First-principles data

Calculations on Al2C (P-3m1) with HSE06+D3(BJ) yield a wavenumber of the lowest-lying optical phonon at the Brillouin zone centre (negative if imaginary) of 311.7 cm-1.
Calculations on LuK3Br6 (C2/m) with rev-vdW-DF2 (remark: doubtful) yield a hole effective mass (harmonic mean over directions) of 4.433 m_0.
Calculations on GaNiSb (R-3m) with DFT-PBEsol yield a wavenumber of the lowest-lying optical phonon at the Brillouin zone centre (negative if imaginary) of 70.21 cm-1, a 300 K lattice-scattering resistivity in the basal plane of 15.18 μΩ-cm, a phonon resistivity ρ_ph parallel to c at T = 300 K of 14.81 μΩ-cm, a λ_ep of 0.429 and an electron mean free path at 300 K of 8.261 nm.
With HISS, we obtain for CuHf (P4/nmm) a B_0 of 130 GPa.
With DFT-PBEsol, we obtain for Sn3Bi2As6 (R3m) (remark: without LO-TO splitting) a highest Γ-point phonon frequency of 178 cm-1.
Calculations on NaGaAs (C2/m) (-3% biaxial strain in the (001) plane) with B3LYP yield a wavenumber of the lowest-lying optical phonon at the Brillouin zone centre (negative if imaginary) of 81.28 cm-1.
Calculations on MoSSe (Cm) (+0.75% isotropic strain within the (100) plane) with GFN1-xTB (tight binding) (remark: doubtful: it relaxed to a cell whose proportions differ from the given one's by over 8%) yield a theoretical band gap E_g of 1.0 eV. Experiment gives MoSSe (P3m1) an optical gap of 1.68 eV (film, 1 layer, photoluminescence).
With DFT-PBEsol, we obtain for ordered Ga0.5Al0.5P0.5Sb0.5 (P2221) an average volume per atom of 24 Å³ per atom.